Simulation summary

According to LAK, SnSb (P-6m2) has a V/N of 29.5 Å³/atom. Experimentally, SnSb (Fm-3m) has a volume of 28.79 Å³/atom (diffraction).
According to PBE+D3(BJ), SnPtS₄ (P2/m) has an avg. NN distance at the Sn site (6 neighbors) of 2.570 Å.
According to PBE, HfGeSi₂O₈ (I-4m2) has a conduction-band effective mass of 0.36 mₑ.
According to PBE, La2BiAl3O9 (P-3m1) has a ΔEf of -2.84 eV atom⁻¹.
According to PBEsol, CsGeCl3 (R3m) has a V/N of 29.5 Å³/atom.
At the PBEsol level, a sheet of WSSe (+0.8% biaxial strain in its plane) (remark: without LO-TO splitting) shows a maximum zone-center phonon frequency (no LO-TO splitting) of 415 1/cm.
At the MACE-MPA-0 (machine-learned potential) level, Hf₂RuVO₈ (Cmm2) shows a wavenumber of the lowest-lying optical phonon at the Brillouin zone centre (negative if imaginary) of 91.15 1/cm.
According to PBEsol, B8 MgTe (+2% biaxial strain parallel to (10-10)) has a low-frequency dielectric constant of 20.8. Experiment gives unstrained MgTe (β, wurtzite, P63mc) a static permittivity of 6.1.